Calculated properties

Q: What does GGA-PBEsol give for RuCuAl2 (space group P4/mmm, tetragonal)?
A: The lowest ω_opt(Γ) (< 0 if imaginary) is 145.0 cm^-1.

Task: estimate the LDA result for TaWMoSi6 (space group Cm, monoclinic).
Answer: atomic volume 13.4 Å3/atom

Task: estimate the PET-OMat-S (machine-learned potential) result for In6N2As3Sb (space group P3m1, trigonal) (-1% strain applied along the [11-20] axis).
Answer: E_strain 0.413 meV per atom and uniaxial stress (tension positive) -0.489 GPa

Q: What does HSEsol give for a nanosheet of CrAsSe4 (remark: doubtful: this k-mesh is coarse for a metal)?
A: The work function is 5.96 eV.

Task: estimate the RPBE result for calcite-type ZnCO3 (remark: without LO-TO splitting).
Answer: maximum zone-center phonon frequency (no LO-TO splitting) 1363 cm^-1
Experimentally, it has a highest zone-centre phonon of 1408 cm⁻¹ (powder, Raman).

Task: estimate the LDA result for Ge3SSeTe (space group P3m1, trigonal).
Answer: Hill-averaged shear modulus G_H 32.61 GPa, Hill-averaged Young's modulus 80.88 GPa, stiffness matrix element C11 121.3 GPa, stiffness matrix element C12 30.02 GPa and stiffness matrix element C13 31.56 GPa

Task: estimate the GLLB-SC result for Hf2ZrSnO8 (space group Cmmm, orthorhombic) (pressure: 6 GPa).
Answer: calculated lowest direct band-gap energy E_dir 5.672 eV

Task: estimate the SevenNet-l3i5 (machine-learned potential) result for Ge13Si (space group R3m, rhombohedral) (+1.5% (10-10) biaxial strain).
Answer: atomic volume 23.9 Å3/atom

Q: What does GGA-PBEsol give for FeAu7 (space group Fm-3m, cubic) (remark: not the ground state)?
A: The magnetic moment is 0.39 Bohr magnetons per atom.

Task: estimate the r²SCAN+D3(BJ) result for WMo3S6Se2 (space group Cm, monoclinic) (pressure: 6 GPa).
Answer: atomic volume 17.0 Å3/atom

Q: What does LDA give for CuSiN2 (space group I-42d) (at 2.5 GPa) (remark: doubtful)?
A: The mean density of states in a window of roughly ±0.2 eV centred on E_F is 0.870 states/eV per atom and the spin polarization ratio near the Fermi energy is 5.77 %.

Task: estimate the PET-MAD-S 1.6 (machine-learned potential) result for YInB2N4 (space group P2/m, monoclinic) (remark: without LO-TO splitting).
Answer: maximum zone-center phonon frequency (no LO-TO splitting) 1700 cm^-1

Task: estimate the LDA result for WMo2 (space group Fmmm, orthorhombic) (remark: doubtful: it includes the strain energy of another functional's geometry).
Answer: E_form 0.00 eV per atom

Q: What does GGA-PBEsol give for Si3GeSn2 (space group Cm, monoclinic) (-0.75% strain applied along the [001] axis)?
A: The atomic volume is 24.7 Å3/atom.

Q: What does WC give for Pt9Al2Ge (space group P-3m1, trigonal) (remark: doubtful: it includes the strain energy of another functional's geometry)?
A: The E_form is -0.57 eV per atom.

Task: estimate the GGA-PBEsol result for InAl3Sb2As2 (space group C2, monoclinic).
Answer: crystal density 4.526 g/cc, mean NN distance 2.536 Å, cell parameter a 13.35 Å, unit-cell parameter b 6.009 Å, length of lattice vector c 6.015 Å and conventional unit-cell parameter β 116.4 degrees

Task: estimate the WC result for stannite-type Cu2CdSiTe4.
Answer: calculated lowest direct band-gap energy E_dir 0.322 eV

Q: What does rev-vdW-DF2 give for CoPt2NiSi4 (space group Pm, monoclinic) (biaxially strained by -3% in the (010) plane, cell otherwise fixed) (remark: doubtful: the average over energy may be far from the value at the Fermi level itself, and can even change the other way)?
A: The mean density of states in a window of roughly ±0.2 eV centred on E_F is 0.275 states/eV per atom.

Q: What does r²SCAN+rVV10 give for gray As?
A: The atomic volume is 21.9 Å3/atom.
Measurements on it find a volume of 21.52 Å³/atom (299 K, diffraction).

Task: estimate the GGA-PBEsol result for Zn4S3O (space group Cm, monoclinic) (+1.2% (010) biaxial strain).
Answer: atomic volume 17.4 Å3/atom

Q: What does GGA-PBEsol give for TiCrCo2Sb2 (space group R3m, rhombohedral)?
A: The mean density of states in a window of roughly ±0.2 eV centred on E_F is 0.558 states/eV per atom, the spin polarization ratio near the Fermi energy is 99.96 % and the highest spin moment of any atom is 2.431 Bohr magnetons.

Q: What does GW (G0W0@PBE) give for HfPtS2Se2 (space group P2/m, monoclinic) (+1.12% shear deformation between [001] and [010])?
A: The calculated lowest direct band-gap energy E_dir is 1.314 eV.

Q: What does PBE+D3(BJ) give for beta-cristobalite-type GeO2 (space group I-42d, tetragonal)?
A: The E_form is -1.61 eV per atom.
When GeO2 (phase not stated) is measured, the formation enthalpy is -580 kJ/mol (298 K).

Task: estimate the GGA-PBE result for Al6P5N (space group P31m) (+2.4% biaxial strain in the (0001) plane).
Answer: calculated lowest direct band-gap energy E_dir 1.464 eV